How well do first-principles methods describe TiCl2 (P-3m1)?

Density. Calculations give 3.302 g/cm³ with rVV10, 2.69 g/cm³ with r2SCAN+U, 3.43 g/cm³ with optB86b-vdW, 3.458 g/cm³ with PBE+D3(BJ) and 3.42 g/cm³ with rev-vdW-DF2. In the lab it is 3.13 g/cm³ (C6), 3.06 g/cm³ (CdI2 type, X-ray diffraction) and 3.1 g/cm³.

Formation energy. Calculations give -1.66 eV/atom with optB86b-vdW, -1.625 eV/atom with rev-vdW-DF2 and -1.873 eV/atom with r2SCAN+U. Experiment gives -513.8 kJ/mol, or -1.775 eV/atom (formation enthalpy, 298 K) and -515.7 kJ/mol, or -1.782 eV/atom (formation enthalpy, 298 K).

Lattice constant c. Calculations give 6.259 Å with PBE+D3(BJ) and 6.213 Å with rVV10. In the lab it is 5.875 Å, 5.87 Å (CdI2 type) and 5.88 Å (CdI2 type (C6)).

Lattice constant a. Calculations give 3.244 Å with PBE+D3(BJ) and 3.332 Å with rVV10. Measurements give 3.561 Å and 3.56 Å.